Simulation summary

Calculations on In3As2Sb (Cm) with GGA-PBEsol yield an average volume per atom of 30.3 Å^3/atom.

With GGA-PBEsol, we obtain for MgCdZn2Si2O8 (C2) (-1% biaxial strain in the (010) plane) an average volume per atom of 12.0 Å^3/atom.

Calculations on Co₂Ni₃Si₁₀ (cobalt nickel silicide) (R3̄m, #166) ((0001) plane strained biaxially by -0.8%) with MACE-MPA-0 (machine-learned potential) yield an average volume per atom of 13.1 Å^3/atom.

With GGA-PBE, we obtain for Sc₂InN₃ (scandium indium nitride) (I4/mmm, #139) an average volume per atom of 12.1 Å^3/atom.

With RPBE, we obtain for ZrWO4F2 (Pmmm) an average volume per atom of 16.4 Å^3/atom.

With GGA-PBEsol, we obtain for TaSi₂CGe₂ (P3m1, #156) an average volume per atom of 17.9 Å^3/atom.

With GFN1-xTB (tight binding), we obtain for GaP (gallium phosphide) (R3̄m, #166) ((0001) plane strained biaxially by +0.75%) an average volume per atom of 23.8 Å^3/atom. As measured, unstrained GaP (F-43m) has a volume of 20.24 Å³/atom (diffraction).

With EAM (force field), we obtain for intermetallic WPt (Pmma, #51) an average volume per atom of 16.8 Å^3/atom.

With PET-MAD-S 1.6 (machine-learned potential), we obtain for Rb₂CaH₄ (rubidium calcium hydride) (I4/mmm, #139) ((110) plane strained biaxially by -3%) an average volume per atom of 20.2 Å^3/atom. In experiments on unstrained Rb2CaH4 (I4/mmm), the volume is 21.57 Å³/atom (diffraction).

Calculations on Mg5ZnP2BiAs (Amm2) with PET-MAD-S 1.6 (machine-learned potential) yield an average volume per atom of 24.0 Å^3/atom.

Calculations on LaFeO3 (R3m) with GGA-PBE yield an average volume per atom of 12.4 Å^3/atom. Experimentally, LaFeO3 (Pnma) has a volume of 12.10 Å³/atom (50 K, diffraction).

Calculations on rhombohedral BiFeO₃ with GGA-PBE yield an average volume per atom of 12.8 Å^3/atom. When it is measured, the volume is 12.36 Å³/atom (296 K, diffraction).

Calculations on LiF (lithium fluoride) with PET-OMat-S (machine-learned potential) yield an average volume per atom of 8.4 Å^3/atom. Experimentally, it has a volume of 8.17 Å³/atom (diffraction).

Calculations on cubic perovskite CaZrO₃ (pressure: 2.5 GPa) with PET-OMat-S (machine-learned potential) yield an average volume per atom of 13.9 Å^3/atom. When CaZrO3 (Pm-3m) at ambient pressure is measured, the volume is 12.99 Å³/atom (diffraction).

Calculations on ordered MoS₁.₅Se₀.₅ (P2₁/m, #11) with PET-OMat-S+D3(BJ) (machine-learned potential) yield an average volume per atom of 18.1 Å^3/atom.

Calculations on Pt₆GeSi₂ (P31m, #157) (pressure: 6 GPa) with GGA-PBEsol yield an average volume per atom of 14.3 Å^3/atom.

Calculations on HfNbTi2O8 (Pmmm) (at 16 GPa) with GGA-PBEsol yield an average volume per atom of 10.6 Å^3/atom.

Calculations on ordered Ge₀.₇₅Si₀.₂₅O₂ (P2, #3) (+3% axial strain in the [100] direction) with rigid-ion Morse (force field) yield an average volume per atom of 9.3 Å^3/atom.

Calculations on intermetallic FePtNi₆ (Pmm2, #25) with GGA-PBEsol yield an average volume per atom of 11.2 Å^3/atom.

Calculations on AgBiSbI (R3m, #160) with DFT-LDA yield an average volume per atom of 29.4 Å^3/atom.

With GGA-PBE, we obtain for Ag (C2/m, #12) ((001) plane strained biaxially by +1.2%) an average volume per atom of 17.9 Å^3/atom. As measured, unstrained Ag (Fm-3m) has a volume of 17.06 Å³/atom (diffraction).

Calculations on SrTiO₃ (strontium titanium oxide) (Amm2, #38) (+1.6% axial strain in the [100] direction) with PET-MAD-S 1.6 (machine-learned potential) yield an average volume per atom of 12.0 Å^3/atom. When unstrained SrTiO3 (Pm-3m) is measured, the volume is 11.91 Å³/atom (diffraction).

With DFT-LDA, we obtain for GaBSb₂ (R3m, #160) an average volume per atom of 22.4 Å^3/atom.

Calculations on TiSi₂O₆ (C222, #21) with SevenNet-l3i5+D3(BJ) (machine-learned potential) yield an average volume per atom of 15.8 Å^3/atom.

Calculations on intermetallic Co₃Rh (P6̄m2, #187) with GGA-PBEsol yield an average volume per atom of 11.4 Å^3/atom.

Calculations on Li3PO4 (I4/mmm) with GGA-PBEsol yield an average volume per atom of 7.6 Å^3/atom. Experiment gives Li3PO4 (Pnma) a volume of 9.89 Å³/atom (diffraction).

With DFT-LDA, we obtain for YCu (Pm-3m) (at 1 GPa) an average volume per atom of 19.1 Å^3/atom.

With GGA-PBE, we obtain for intermetallic La₃Ni₂Sn₇ (Cmmm, #65) an average volume per atom of 25.1 Å^3/atom.

With PET-MAD-S 1.6+D3(BJ) (machine-learned potential), we obtain for GaTaAs₂Br₂ (Pm, #6) (pressure: 1 GPa) an average volume per atom of 22.8 Å^3/atom.

Calculations on ordered W₀.₂₅Mo₀.₇₅S₂ (Imm2, #44) ((010) plane strained biaxially by +2.4%) with PBE+D3(BJ) yield an average volume per atom of 18.0 Å^3/atom.

With DFT-LDA, we obtain for ordered CaHf₀.₅Zr₀.₅O₃ (P4/mmm, #123) an average volume per atom of 13.3 Å^3/atom.

With GGA-PBE, we obtain for MnPdPtNi (Pmmm) (at 16 GPa) an average volume per atom of 12.9 Å^3/atom.